First-principles data

According to HSE06@PBE, Si2GeN4 (P21/m) (+2% uniaxial strain along [100]) has a computed band gap of 5.36 eV. At the DFT (PBEsol) level, Cu8O2SeS (F-43m) (-3% biaxial strain in the (001) plane, other dimensions held) shows a computed band gap of 0.90 eV. At the DFT (r2SCAN) level, TiMoSe$_2$S$_2$ (P$\bar{6}$m2) (-1% biaxial strain in the (0001) plane) shows a computed band gap of 0.00 eV. According to r2SCAN+rVV10, W3MoSe4Te4 (Pm) has a computed band gap of 0.96 eV. At the HSE06@PBE level, a two-dimensional crystal of InGaSe$_2$ (on the lattice of InGaS2) shows a computed band gap of 2.55 eV. According to PBE0, Al$_3$BN$_4$ (Pm) has a computed band gap of 6.42 eV. At the DFT (PBE) level, In$_2$GaAlS$_6$ (R3) (at 2 GPa) shows a computed band gap of 0.86 eV. At the PBE0 level, Al$_2$AsSb (Pmn2$_1$) shows a computed band gap of 2.23 eV. Experiment gives PbHfO3 (perovskite, Pbam) a band gap of 3.4 eV (optical measurement). At the DFT (PBEsol) level, cubic perovskite lead hafnate shows a computed band gap of 2.39 eV. Experimentally, GaAl3O6 (alloy, R-3c) has a band gap of 7.88 eV (film, XPS energy-loss onset). At the PBE+D3(BJ) level, GaAl3O6 (R3) shows a computed band gap of 4.80 eV. According to PBE0@PBE, MgCdSSe (P3m1) (+2.4% uniaxial strain along [11-20]) has a computed band gap of 3.29 eV. At the DFT (PBE) level, a two-dimensional crystal of NbW$_3$S$_8$ shows a computed band gap of 0.00 eV.